DFT results

formula, symmetry, system, measured, functional, remark, result
Li3Sr3P2Sb, P-62m, -, -, r²SCAN, -, cell volume per atom 24 A^3/atom
CaBa2Te3, P-3m1, -, -, GGA-PBEsol, -, hole effective mass m_h* harmonically averaged over directions 0.364 mₑ; G_VRH 19.30 GPa; isotropic Young's modulus in the Voigt–Reuss–Hill (VRH) scheme 48.81 GPa; C11 57.74 GPa; C12 18.98 GPa
Cu3CsSe2, P-3m1, -, -, GGA-PBEsol, -, hole effective mass m_h* harmonically averaged over directions 0.546 mₑ; G_VRH 9.48 GPa; isotropic Young's modulus in the Voigt–Reuss–Hill (VRH) scheme 24.34 GPa; C11 36.98 GPa; C12 11.20 GPa
GeS2, Fdd2, -, "refractive index = 2.3 (orthorhombic, single crystal, greatest principal value, yellow light)", GGA-PBEsol, -, min. optical phonon freq. at Γ (imag. as negative) 29.16 cm⁻¹; mean clamped-ion dielectric constant 4.750; long-wavelength refractive index n_∞ averaged over polarisation directions 2.180
Sr2NiCuP2, Amm2, -, -, HSE, doubtful, N(E) within ~0.4 eV of E_F 0.218 states/eV per atom
AlSrSi2, P-3m1, -, -, HSE, doubtful: it includes the strain energy of another functional's geometry, ΔH_f -0.3 eV/atom
PtSn2S3Se3, Cm, +2% biaxial strain in the (001) plane, -, LDA, doubtful: it relaxed to a cell whose proportions differ from the given one's by over 8%, cell volume per atom 21 A^3/atom
Ni2Nb, I4/mmm, -, -, BLYP, -, N(E) within ~0.2 eV of E_F 0.629 states/eV per atom; avg. Fermi velocity v_F 3.270 10⁵ m/s; G_VRH 50.23 GPa; isotropic Young's modulus in the Voigt–Reuss–Hill (VRH) scheme 137.3 GPa; C11 206.2 GPa; C12 178.3 GPa
GaAu2Sb, R-3m, -, -, BEEF-vdW, -, cell volume per atom 22 A^3/atom
Sn2Ge3, R3m, -, -, HSE, -, cell volume per atom 28 A^3/atom
β-Y2NCl3, -, -, -, MS1, -, ΔH_f -2.3 eV/atom
VTiSi2, Pmc2_1, -, -, HSE, doubtful: it includes the strain energy of another functional's geometry, ΔH_f -0.6 eV/atom
quaternary Heusler SnNiCoMn, F-43m, -1% biaxial strain in the (001) plane, -, r²SCAN, -, min. optical phonon freq. at Γ (imag. as negative) 191.2 cm⁻¹
TlNa4I5, Immm, -, -, r2SCAN+D4, -, conduction-band effective mass 0.89 mₑ
Ca2Co4B4ON, Cmmm, -2.4% uniaxial strain along [100], -, r²SCAN, -, maximum distance from O to its first-shell neighbors 1.567 Å; mean transverse strain ε_trans 0.507 %
ordered NbW0.5Mo0.5C2, Cm, -, -, PET-OMat-S (machine-learned potential), -, min. optical phonon freq. at Γ (imag. as negative) 151.2 cm⁻¹
CaInFeF6, P312, -, -, SevenNet-l3i5 (machine-learned potential), -, bulk elastic modulus 27 GPa
InPt2Mg, I4/mmm, -, -, r²SCAN, -, min. optical phonon freq. at Γ (imag. as negative) 79.57 cm⁻¹
ZrLu2N3, P-3m1, -, -, PET-OMAD-S (machine-learned potential), -, G_VRH 154.8 GPa; isotropic Young's modulus in the Voigt–Reuss–Hill (VRH) scheme 374.6 GPa; C11 426.5 GPa; C12 115.1 GPa; C13 117.1 GPa; C33 385.4 GPa
ZrSrO3, R-3, -, -, DD-RSH-CAM, -, calculated E_gap 7.8 eV
SnCSi, Imm2, -1.2% biaxial strain in the (001) plane, -, r²SCAN, -, maximum distance from C to its first-shell neighbors 2.221 Å; out-of-plane strain normal to (001) 1.047 %
Mg2Zn3Se3TeS, Cm, -, -, GGA-PBEsol, -, ΔH_f -0.8 eV/atom
NbLi3O4, I4/mmm, +0.75% biaxial strain in the (110) plane, -, LDA, -, strain energy per atom 0.482 meV/atom; average in-plane stress (tensile positive) 1.927 GPa
Rb2Pd3Se4, Fmmm, on the lattice of Cs2Pd3Se4, -, rMS-RPBEl, doubtful: it relaxed to a cell whose proportions differ from the given one's by over 8%, calculated direct band gap 1.456 eV
Y4Si3Ge5, C2, -, -, r²SCAN, -, cell volume per atom 21 A^3/atom
ordered Sr0.5Ca1.5Bi3, C2, -, -, MACE-MPA-0 (machine-learned potential), -, bulk elastic modulus 35 GPa
Sc4SbTe4, C2/m, "-3% uniaxial strain along [001], other dimensions held", -, PET-MAD-S 1.6 (machine-learned potential), without LO-TO splitting, highest phonon wavenumber at q = 0 (without LO–TO splitting) 229 cm⁻¹
AgCuHgSnS4, I-4, "+1.5% biaxial strain in the (100) plane, other dimensions held", -, GGA-PBEsol, -, calculated E_gap 0.0 eV
Al3As2Sb, P31m, -, -, r²SCAN, without LO-TO splitting, highest phonon wavenumber at q = 0 (without LO–TO splitting) 362 cm⁻¹
CaZrIr2Al, I-4m2, -, -, HSE12s, without LO-TO splitting, highest phonon wavenumber at q = 0 (without LO–TO splitting) 320 cm⁻¹
gray antimony (Sb), -, -, "highest zone-centre phonon = 155.8 cm⁻¹ (single crystal, 7 K, femtosecond pump-probe reflectivity)", HSE, without LO-TO splitting, highest phonon wavenumber at q = 0 (without LO–TO splitting) 167 cm⁻¹
alpha-NSe, -, at 0.5 GPa, -, r2SCAN+D3(BJ), -, min. optical phonon freq. at Γ (imag. as negative) 38.84 cm⁻¹